Simulation summary

Mg3V2As3 (R32, No. 155) | LDA | density of states within about 0.2 eV of the Fermi level 0.477 states/eV per atom | spin polarisation near the Fermi level -1.15 % | largest spin moment on one atom 2.422 μB
TaNbC2 (P-6m2) | GGA-PBE | density of states within about 0.2 eV of the Fermi level 0.845 states/eV per atom | mean Fermi velocity 3.438 10⁵ m/s | shear modulus (Hill average) 116.9 GPa | Young's modulus (Hill average) 307.9 GPa | elastic constant C11 482.2 GPa | elastic constant C12 165.1 GPa
HfTi (Cm) | r²SCAN | density of states within about 0.2 eV of the Fermi level 0.878 states/eV per atom
Li (Fm-3m) | WC | density of states within about 0.2 eV of the Fermi level 0.495 states/eV per atom | mean Fermi velocity 7.990 10⁵ m/s | Drude plasma energy (mean over directions) 6.659 eV | resistivity times mean free path, ρλ (mean over directions) 9.380 10⁻¹⁶ Ω m² [expt.: Li (Im-3m): plasma energy = 6.4 eV (by fitting optical data)]
Na2CuBi (Fm-3m, No. 225), external pressure of 8 GPa | PBE+D3(BJ) | density of states within about 0.2 eV of the Fermi level 0.392 states/eV per atom | mean Fermi velocity 6.492 10⁵ m/s
ZrNbGe2Si2 (C2) | optB88-vdW | density of states within about 0.2 eV of the Fermi level 0.301 states/eV per atom
WVS4 (P-6m2, No. 187) | PBE+D3(BJ) | density of states within about 0.2 eV of the Fermi level 0.294 states/eV per atom | spin polarisation near the Fermi level -38.81 % | largest spin moment on one atom 0.685 μB
fluorite-type Al2Cu, biaxial ε∥ = +1.5%, (001) plane | SCAN | density of states within about 0.2 eV of the Fermi level 0.271 states/eV per atom | mean Fermi velocity 11.77 10⁵ m/s